MoCo3 [I4/mmm] | PBEsol | V/N 11.3 A^3/atom; vs measured: MoCo3 (P63/mmc): volume = 11.69 Å³/atom (diffraction)
Fe-Co compound Fe₂Co₅ [Immm] | EAM (force field) | V/N 11.2 A^3/atom
Ba₂PdO₂F₂ [I4/mmm] | SevenNet-l3i5 (machine-learned potential) | V/N 18.1 A^3/atom; vs measured: volume = 17.19 Å³/atom (diffraction)
CrMnPt6 [P4/mmm] | LDA | V/N 14.2 A^3/atom
yttrium trichloride (YCl₃) [Pmmn] | r²SCAN+D3(BJ) | V/N 27.1 A^3/atom; vs measured: YCl3 (C2/m): volume = 31.05 Å³/atom (diffraction)
Ba₂AgLiTe₂F₂ [P4̄m2] | HSE06 | V/N 25.0 A^3/atom
Pb₂Sn₄MgCdTe₈ [Fmmm] | r2SCAN | V/N 31.7 A^3/atom
C₄N₅S₃ [P1̄], at 4.5 GPa | rVV10 | V/N 11.8 A^3/atom; vs measured: C4N5S3 (P21/c) at ambient pressure: volume = 13.66 Å³/atom (293 K, diffraction)
Pb₄Sn₄Se₂Te₃S₃ [Pm] | r2SCAN | V/N 30.7 A^3/atom
Cr-Pt compound CrPt [P4/mmm], -3% axial strain in the [001] direction | mBEEF | V/N 13.7 A^3/atom
ordered Ta₀.₅Nb₀.₅Ru₂ [P3̄m1] | PBEsol | V/N 15.1 A^3/atom
La-Pd-Cu compound La₃Pd₄Cu₄ [Immm], +0.5% axial strain in the [100] direction | PBEsol | V/N 18.8 A^3/atom
Pd-Au-Cd compound Pd₆Au₅Cd [P2/m] | MACE-MPA-0 (machine-learned potential) | V/N 16.9 A^3/atom
hafnium niobium oxide HfNbO₄ [I4̄m2] | r2SCAN | V/N 13.5 A^3/atom
indium gallium arsenide In₅Ga₂As₇ [R3m] | MACE-MPA-0 (machine-learned potential) | V/N 28.1 A^3/atom
Hg4ZnSeTe4 [R3m], -0.5% uniaxial strain along [0001] | PET-OMat-S (machine-learned potential) | V/N 34.1 A^3/atom